DFT results

crystal, symmetry, case, experiment, method, remark, result
Ba₃Pb₂Cl₁₀, "Pnma, No. 62", -, -, r2SCAN+rVV10, -, density 4.72 g/cm³; energy above competing phases 7 meV/atom; cohesive energy 4.13 eV/atom
LuYRh₂, "Fm-3m, No. 225", "wavelength: 633, thickness: 10", -, "r2SCAN, for the best-conducting or the mean polarisation", above a zero of ε1 at 2.55 eV that is too damped to count, energy of the lowest plasmon for the best-conducting or the mean polarisation 10.99 eV
Tl₃TmU₃O₁₂, "R-3m, No. 166", -, -, r²SCAN, -, volume 16.3 Å³/atom
PbO, Pnma, -, "PbO (P4/nmm): smallest direct gap 2.84 eV (300 K, optical absorption)", r2SCAN+rVV10, -, calculated least direct gap 2.30 eV